| Formula | Space group | System | Method | Remark | Result | measured |
|---|---|---|---|---|---|---|
| SiSn | P3m1, no. 156 | +2% biaxial strain in the (11-20) plane, other dimensions held | PBEsol | - | density of electronic states g(E) within roughly 0.2 eV on either side of the Fermi level 0.177 states/eV per atom; energy relative to the unstrained structure 8.686 meV/atom; mean in-plane stress (negative in compression) 2.506 GPa | - |
| Al3In3Zr2 | P-4m2, no. 115 | - | r²SCAN | - | density of electronic states g(E) within roughly 0.2 eV on either side of the Fermi level 0.494 states/eV per atom | - |
| Al2NiRu | P4/mmm, no. 123 | +1.6% biaxial strain in the (001) plane | PBE | - | density of electronic states g(E) within roughly 0.2 eV on either side of the Fermi level 0.346 states/eV per atom; average v_F 5.349 10⁵ m/s; energy relative to the unstrained structure 6.243 meV/atom; mean in-plane stress (negative in compression) 4.934 GPa | - |
| body-centered cubic Mo | - | - | LDA | - | density of electronic states g(E) within roughly 0.2 eV on either side of the Fermi level 0.614 states/eV per atom; average v_F 8.197 10⁵ m/s | - |
| BP | P63/mmc | - | PW91 | - | density of electronic states g(E) within roughly 0.2 eV on either side of the Fermi level 0.264 states/eV per atom; average v_F 10.42 10⁵ m/s | - |
| Sn2Cd2C3 | R3m, no. 160 | - | PBE+D2 | - | density of electronic states g(E) within roughly 0.2 eV on either side of the Fermi level 0.207 states/eV per atom | - |
| Sn2NiAg5 | Pmm2, no. 25 | +2.25% shear strain between [001] and [010] | PBEsol | - | density of electronic states g(E) within roughly 0.2 eV on either side of the Fermi level 0.345 states/eV per atom; energy relative to the unstrained structure 0.541 meV/atom; shear stress 0.492 GPa | - |
| WNb2Ta2C5 | R-3m, no. 166 | +1% biaxial strain in the (0001) plane | PBE | doubtful: the k-mesh, or the interpolation on it, may be too coarse | density of electronic states g(E) within roughly 0.2 eV on either side of the Fermi level 0.374 states/eV per atom | - |
| SnBi2Au3 | C2/m, no. 12 | - | PBE+D3 | doubtful | density of electronic states g(E) within roughly 0.2 eV on either side of the Fermi level 0.389 states/eV per atom | - |
| AlZr2N MAX phase | - | +0.8% biaxial strain in the (0001) plane | PBEsol | - | density of electronic states g(E) within roughly 0.2 eV on either side of the Fermi level 0.381 states/eV per atom; energy relative to the unstrained structure 1.700 meV/atom; mean in-plane stress (negative in compression) 2.268 GPa | - |
| face-centered cubic Ni | - | - | LDA (VWN) | - | density of electronic states g(E) within roughly 0.2 eV on either side of the Fermi level 1.673 states/eV per atom; average v_F 2.852 10⁵ m/s; spin polarization ratio near the Fermi energy -79.54 %; maximum site-projected spin moment 0.660 Bohr magnetons | ordered moment 0.62 μB (for Ni, neutron scattering) |
| Ga2B2N3P | Pmm2, no. 25 | - | rSCAN | - | density of electronic states g(E) within roughly 0.2 eV on either side of the Fermi level 0.192 states/eV per atom | - |
| ZnSbAsO | P4/nmm, no. 129 | at 6 GPa | r²SCAN | - | density of electronic states g(E) within roughly 0.2 eV on either side of the Fermi level 0.082 states/eV per atom | - |
| CdPbAsCl | P3m1 | at 1.5 GPa | vdW-DF-cx | - | density of electronic states g(E) within roughly 0.2 eV on either side of the Fermi level 0.211 states/eV per atom | - |
| Bi2InAg | P-6m2, no. 187 | - | PBEsol | doubtful | density of electronic states g(E) within roughly 0.2 eV on either side of the Fermi level 0.543 states/eV per atom | - |
| VTaN2 | P4/mmm, no. 123 | - | LDA | - | density of electronic states g(E) within roughly 0.2 eV on either side of the Fermi level 0.780 states/eV per atom; spin polarization ratio near the Fermi energy 10.54 %; maximum site-projected spin moment 0.342 Bohr magnetons | - |